At the HSE06 hybrid DFT level, the (110) surface of La3AgO6 (space group P2/m) (12.7 Å film) shows a calculated direct band gap of 2.492 eV.
According to DFT (PBEsol), a (110)-oriented surface of Fe5Pt3Pd2 (space group #123) (7.6 Å film) has a total magnetic moment per atom of 1.70 μ_B/atom.
According to optB88-vdW, Br substituting for Te (site 3 of 4) in W3MoSe4Te4 (space group Pm) (12.5% Br) has a N(E) within ~0.4 eV of E_F of 0.294 states/eV per atom.
At the r²SCAN+D4 level, Cd12Zn4S4AsSe11 (space group #156) (remark: doubtful: the moment doesn't fit the electron count, so bands are partly filled on this k-mesh) shows a largest local spin magnetic moment μ_spin of 0.264 μB.
At the PBEsol+D3(BJ) level, a (11-20)-oriented surface of Cd3Hg2SeTe4 (space group #160) (4.5 Å film) shows a VBM depth below vacuum of 5.39 eV.
At the HSE06 hybrid DFT level, the (0001) surface of CrRh2 (space group P63/mmc) (19.1 Å film) (remark: doubtful: it includes the strain energy of another functional's geometry) shows a specific surface energy of 1.34 J m⁻².
At the r²SCAN+rVV10 level, a neutral Si-on-Ni antisite in Hf2TiNi4Si4 (space group Immm) (33-atom cell, from the pure elements) shows an energy of formation of 1.79 eV.
According to DFT-LDA, Br substituting for As (6-fold site) in WAs2 (space group C2/m) (1 in 24) (remark: doubtful: it includes the strain energy of another functional's geometry) has a ΔE_sub of 1.76 eV.
At the DFT (PBEsol) level, beta′-lithium nickel phosphate shows a largest local spin magnetic moment μ_spin of 1.613 μB. Experiment gives LiNiPO4 (Pnma) an ordered moment of 2.2 μB (for Ni, give or take 0.2, at 5 K, by neutron diffraction, on a single crystal).
According to HSE06 hybrid DFT, the (10-11) surface of Mo2Al (space group P-3m1) (8.8 Å film) has a calculated band gap of 0.00 eV.
According to HSE06 hybrid DFT, a (100) film of ScRhPtIn (about 11 Å thick) has a WF of 3.93 eV.
According to HSEsol, a Nb dopant on an Ir site (Nb_{Ir}) in CuNiIrS4 (space group #74) (1 in 4) (remark: doubtful: the cells may be in different spin or electronic states, so their differences needn't come from the stated change) has a N(E) within ~0.4 eV of E_F of 0.227 states/eV per atom.
According to HSE06 hybrid DFT, Ti8CuNi2Pt (space group #139) has a V/N of 15.0 Å^3/atom.
At the r2SCAN meta-GGA level, Ca substituting for Sn in Au5Sn (space group R32) (1 in 4) shows a length of lattice vector a of 5.162 Å, a unit-cell edge length c of 14.47 Å, a doped-site bond distance d_avg, averaged over the 12 nearest neighbours of 3.007 Å and a relative change in volume per atom of 0.845 %.
According to DFT (PBEsol), a F dopant on an O site (F_{O}) (site 4 of 12) in BaPdI4O12 (space group #1) (4.17% F) (remark: doubtful: the result may have an error that comes from the set-up or the analysis) has a largest local spin magnetic moment μ_spin of 0.137 μB.
At the DFT (PBEsol) level, CsKZn2As2 (space group #164) shows a directionally averaged hole effective mass (harmonic mean) of 0.081 mₑ, a VRH shear modulus G of 23.62 GPa, an E_Hill of 57.62 GPa, an elastic stiffness c11 of 96.61 GPa and an elastic stiffness c12 of 28.64 GPa.
At the r2SCAN meta-GGA level, FeNiSnO4 (space group #74) shows a length of lattice vector a of 5.978 Å, a unit-cell edge length b of 6.266 Å and a unit-cell edge length c of 8.592 Å.
According to HSE06 hybrid DFT, a (001)-cut slab of Zr3As2 (about 10 Å thick, with Hf for the outermost Zr) has a WF of 4.05 eV.
At the r2SCAN meta-GGA level, a (010)-oriented surface of ZrCuSn (space group #62) (8.6 Å film) shows a mean NN distance of 2.639 Å, an extent of the slab's atomic coordinates along the surface normal of 6.993 Å and a separation of the closest pair of atoms of 2.515 Å.
At the PBEsol+DMFT level, a Re dopant on a Mn site (Re_{Mn}) in Ti2MnIr2CoAl2 (space group #115) (1 in 4) shows a long-time d-shell moment in the paramagnet (maximum over sites) of 0.799 μB and a largest instantaneous d-electron local moment of 2.038 μB.
According to r2SCAN meta-GGA, a Pb dopant on a Co site (Pb_{Co}) in L12 VCo3 (1 in 24) has a N(E) within ~0.4 eV of E_F of 0.817 states/eV per atom.
According to r2SCAN meta-GGA, Co8In (space group I4/mmm) has a total magnetic moment per atom of 1.56 μ_B/atom.
According to vdW-DF3-opt2, a (100)-oriented surface of rubidium tin trichloride (RbSnCl3) (space group #11) (22.0 Å film) has a calculated band gap of 3.22 eV.
At the DFT (PBEsol) level, alpha-Sr2VO4 (space group #139) shows a total magnetic moment per atom of 0.11 μ_B/atom.